DFT results

ScFe2Pd9 in P4/mmm / r2SCAN / m(Sc) -0.06 Bohr magnetons / m(Fe) 3.57 Bohr magnetons
PbMo(BO3)2 in R-3 / r²SCAN+U / m(Mo) 1.18 Bohr magnetons
ZrRuRhSn in F-43m, cubic / r2SCAN / m(Ru) 0.56 Bohr magnetons / m(Rh) 0.47 Bohr magnetons
NbNi4Pt in F-43m, cubic / r2SCAN / m(Nb) -0.08 Bohr magnetons / m(Ni) 0.30 Bohr magnetons
Zr2VFe3 in R-3m, rhombohedral / r2SCAN / m(Zr) -0.41 Bohr magnetons / m(V) -1.37 Bohr magnetons / m(Fe) 2.44 Bohr magnetons
CsNpGe2Br8 in R-3 / r²SCAN+rVV10 / m(Np) 3.74 Bohr magnetons
K2U(PO4)2 in P-3, trigonal / r²SCAN+U / m(U) 1.71 Bohr magnetons
K3U2TiS6 in C2/m, monoclinic / r2SCAN / m(U) 2.35 Bohr magnetons / m(Ti) 1.26 Bohr magnetons
CsIn2PuCl6 in C2, monoclinic / r²SCAN+U / m(Pu) 4.71 Bohr magnetons
BaMnNiAs2 in I-4m2, tetragonal / r2SCAN / m(Mn) 3.57 Bohr magnetons / m(Ni) -0.52 Bohr magnetons / m(As) -0.12 Bohr magnetons
CePtSn in P-62m, hexagonal / r2SCAN / m(Ce) 0.99 Bohr magnetons [experimental value: CePtSn (Pnma): ordered moment = 0.84 μB (single crystal, for Ce, 2 K, neutron diffraction)]
TiFe2Ni in P4/mmm, tetragonal / r2SCAN / m(Ti) -0.75 Bohr magnetons / m(Fe) 2.45 Bohr magnetons / m(Ni) 0.18 Bohr magnetons
TaMnNi14 in P4/mmm / r2SCAN / m(Ta) -0.16 Bohr magnetons / m(Mn) 3.65 Bohr magnetons
Ir2FeGa in P4/mmm, tetragonal / r2SCAN / m(Ir) 0.53 Bohr magnetons / m(Fe) 3.39 Bohr magnetons
VFe3Pt4 in Pmma, orthorhombic / r2SCAN / m(V) -1.61 Bohr magnetons
Fe4Ir2AlSi in P-4m2 / r2SCAN / m(Ir) 0.33 Bohr magnetons / m(Al) -0.06 Bohr magnetons / m(Si) -0.06 Bohr magnetons